Calculated properties

compound & space group & system & theory & remark & result & experiment \\
\hline
Cl4HgK2 & Pbam, No. 55 & - & r²SCAN+rVV10 & - & volume 28.2 Å³ per atom & Cl4HgK2 (Pnma): volume 30.60 Å³/atom (diffraction) \\
Ga2LiNb (311) & P4/mmm, No. 123 & - & r²SCAN & - & surface energy 1.58 J/m² & - \\
WAlGe & Fdd2 & - & r²SCAN & - & density 10.52 g/cm³; cohesive energy 5.20 eV/atom; states at Fermi level 0.45 per eV per atom & - \\
SeTe5 & I4/mmm, No. 139 & - & r²SCAN+rVV10 & - & shear modulus 9 GPa; Young's modulus 25 GPa & - \\
Sc3Hf3Os4Ir2 & P4/mmm & - & r²SCAN & - & bulk modulus 207 GPa & - \\
CsSbSn & P63mc, No. 186 & temperature: 600, bands: hse06, carriers: holes, doping: 19 & phonons at Γ and the response to a field (r²SCAN+rVV10) & - & static permittivity, as AMSET was given it 12.0; polar phonon's effective energy 11 meV & - \\
IrKO2 & R-3m, No. 166 & - & r²SCAN & - & density 8.49 g/cm³; energy above competing phases 50 meV/atom; cohesive energy 4.54 eV/atom & - \\
Y2Cu2O5 & Pmmn & temperature: 300 & Boltzmann equation in the hybrid HSE06 & - & mean width of the phonons, as a share of their frequency, in HSE06 at 300 K 2.7 %; share of the lattice thermal conductivity that is tunnelling between modes in HSE06 at 300 K 6.00 % & - \\
MoNbZr7 (22-43) & R3, No. 146 & - & r²SCAN & - & surface energy 1.82 J/m² & - \\
Li2NiO4Pd & P2/m, No. 10 & - & r²SCAN+U & - & formation energy -1.42 eV per atom & - \\
MgSnP2 & I-42d & - & Boltzmann equation in the hybrid HSE06 & - & share of the lattice thermal conductivity that is tunnelling between modes at 300 K by the Boltzmann equation in HSE06 0.63 %; ratio of the best direction's lattice thermal conductivity to the worst's at 300 K by the Boltzmann equation in HSE06 1.17; lattice thermal conductivity in HSE06 at 300 K in the worst direction 19.2 W/(m K); mean width of the phonons, as a share of their frequency, at 300 K by the Boltzmann equation in HSE06 0.72 %; mean lattice thermal conductivity at 300 K by the Boltzmann equation in HSE06 20.25 W/(m K) & - \\
F4KO2RbW & Ama2, No. 40 & temperature: 300 & Boltzmann equation in PET-MAD, on a structure that the potential relaxed and DFT didn't & - & mean width of the phonons, as a share of their frequency, at 300 K by the Boltzmann equation in a learned potential 9.40 % & - \\
GaSiY & P-6m2, No. 187 & - & r²SCAN & - & calculated band gap 0.00 eV & - \\
N4SSc2 & Fd-3m, No. 227 & - & r²SCAN & - & volume 10.5 Å³ per atom & - \\
GaInNi3Zn & P-6m2, No. 187 & - & r²SCAN & - & phonon-limited resistivity at 300 K along the best direction in r2SCAN 4.41 μΩ cm; ratio of the highest to the lowest resistivity by direction in r2SCAN 5.93; phonon-limited resistivity at 77 K by Ziman's formula in r2SCAN 1.65 μΩ cm; rise of the phonon-limited resistivity with temperature at 300 K in r2SCAN 0.359 % per K; Drude lifetime of the electrons at 300 K in r2SCAN 19.2 fs; plasma energy in r2SCAN 5.08 eV & - \\
MoRe2B & Cmcm & - & GGA-PBEsol & - & net magnetic moment 0.00 μB per atom & - \\
CeMgNSb & P4/nmm, No. 129 & - & r²SCAN & - & formation energy -1.13 eV per atom & - \\
Bi2Li2Nb2O9 & P-3c1, No. 165 & - & HSE & - & calculated least direct gap 4.38 eV; calculated band gap with spin-orbit coupling 3.98 eV; density 5.60 g/cm³; energy above competing phases 92 meV/atom & - \\
BaPrAuS3 & Cmcm & - & r²SCAN+rVV10 with independent particles and HSE06's gap & - & spread of the onset of absorption between polarisations 0.19 eV; electronic permittivity by independent particles 6.56; limiting solar efficiency of a film 500 nm thick 8.3 %; absorption coefficient at 589 nm 0.00 per μm & - \\
Mg6S5Se & P-4m2, No. 115 & - & HSE & - & volume 28.6 Å³ per atom & - \\
Mg3HfNi8Ga4 & Pm-3m & - & a learned potential, quasi-harmonic to first order, on a structure that the potential relaxed and DFT didn't & - & thermal expansion along c at 300 K by a learned potential 14.9 10⁻⁶/K & - \\
FeKS2 & P21/c, No. 14 & - & HSE & - & calculated least direct gap 2.51 eV & - \\
B3Ba4C9Mg2N9O15 & R3, No. 146 & gap: HSE06, wavelength: 589, thickness: 500 & r²SCAN with independent particles and HSE06's gap, where absorption reaches 1 per μm & - & photon energy at which absorption reaches 1 per μm 5.86 eV & - \\
H-type La2Si2O7 & P-1 & - & r²SCAN0 & without LO-TO splitting & highest zone-center phonon frequency 1066 cm⁻¹ & - \\